{"compound": "Ga3AsSb2", "space_group": "P3m1", "method": "DFT (PBEsol)", "volume [Å^3/atom]": 26.6}
{"compound": "LuRu3B2", "space_group": "P6/mmm", "method": "DFT (PBEsol)", "volume [Å^3/atom]": 12.7, "observed": "volume 12.88 Å³/atom (diffraction)"}
{"compound": "Ti2TaPd3SiGe2", "space_group": "Pm", "method": "SevenNet-0 (machine-learned potential)", "volume [Å^3/atom]": 15.7}
{"compound": "Ga2TeSe", "space_group": "R3m", "method": "PET-MAD-S 1.6+D3(BJ) (machine-learned potential)", "volume [Å^3/atom]": 27.2}
{"compound": "wulfenite (PbMoO4)", "space_group": "I41/a", "method": "DFT (PBEsol)", "volume [Å^3/atom]": 14.7, "observed": "volume 14.88 Å³/atom (diffraction)"}
{"compound": "rock-salt CaTe", "space_group": "Fm-3m", "method": "DFT (PBEsol)", "volume [Å^3/atom]": 31.2, "observed": "volume 31.93 Å³/atom (diffraction)"}
{"compound": "L10 NiPt", "space_group": "P4/mmm", "method": "MACE-MPA-0 (machine-learned potential)", "volume [Å^3/atom]": 13.4}
{"compound": "MgZnO2", "space_group": "R3m", "method": "SevenNet-0 (machine-learned potential)", "volume [Å^3/atom]": 12.4}
{"compound": "GaAlO3", "space_group": "R3c", "method": "PET-OMat-S (machine-learned potential)", "volume [Å^3/atom]": 9.4}
{"compound": "WMoGeSi3", "space_group": "P4mm", "method": "PET-MAD-S 1.6 (machine-learned potential)", "volume [Å^3/atom]": 13.7}
{"compound": "Au2Ag", "space_group": "Immm", "method": "EAM (force field)", "volume [Å^3/atom]": 16.8}
{"compound": "YSc2N3", "space_group": "Immm", "method": "r2SCAN meta-GGA", "volume [Å^3/atom]": 12.5}
{"compound": "ZnGeHfSnO6", "space_group": "R3", "method": "DFT-LDA", "volume [Å^3/atom]": 11.9}
{"compound": "NbSiC2", "space_group": "P3m1", "method": "PET-OMat-S (machine-learned potential)", "volume [Å^3/atom]": 12.4}
{"compound": "TiCoSi", "space_group": "P-62m", "method": "DFT (PBE)", "volume [Å^3/atom]": 13.0}
{"compound": "TaWSi4", "space_group": "Cmmm", "method": "MACE-MPA-0 (machine-learned potential)", "volume [Å^3/atom]": 13.9}